MACE-MPA-0 (machine-learned potential) predicts that ZrHf2TiS8 (C222) (remark: without LO-TO splitting) has a top zone-centre optical mode of 369 cm⁻¹. LDA predicts that rhombohedral Hf$_{3}$SSe$_{5}$ (R3) (under biaxial strain of -0.5% in the (0001) plane) has an electron band mass of 0.43 m_e. LDA predicts that BiTaSe4 (P-6m2) (on the lattice of BiTaS4) has a computed band gap of 0.00 eV. r²SCAN predicts that CuAu-ordered GaInSb$_{2}$ (under biaxial strain of +2% in the (001) plane) has a strain energy of 5.235 meV/atom and a ⟨σ$_{∥}$⟩ (tension positive) of 1.271 GPa. LDA gives CuAl2-type NiTa$_{2}$ (I4/mcm) (remark: doubtful: it includes the strain energy of another functional's geometry) an E$_{form}$ of -0.24 eV per atom. When SiC (β, F-43m) is measured, the formation enthalpy is -0.337 eV/atom (298.15 K). GGA-PBEsol predicts that SiC (P63/mmc) has an E$_{form}$ of 0.44 eV per atom. r²SCAN gives tetragonal GaN$_{4}$Sc$_{2}$Y (I4/mmm) an electron band mass of 0.34 m_e. GGA-PBE gives tetragonal CsF$_{4}$LiZn (P4/mmm) an E$_{form}$ of -2.49 eV per atom. PET-OMAD-S (machine-learned potential) predicts that monoclinic Cu$_{3}$Ni$_{2}$ (C2/m) (under biaxial strain of -1.5% in the (001) plane) has an average volume per atom of 10.7 A^3/atom. In the lab, LaAlO3 (Pm-3m) shows a volume of 11.08 Å³/atom (diffraction). MACE-MPA-0 (machine-learned potential) predicts that LaAlO3 (P-3m1) has an average volume per atom of 12.7 A^3/atom. PBEsol0 predicts that Rb4SnO4 (P-1) (+2% uniaxial strain along [100]) has a computed direct band gap of 4.374 eV. PET-OMat-S (machine-learned potential) predicts that tetragonal Ga$_{2}$Ta$_{3}$ (P4/mbm) has an average volume per atom of 16.7 A^3/atom.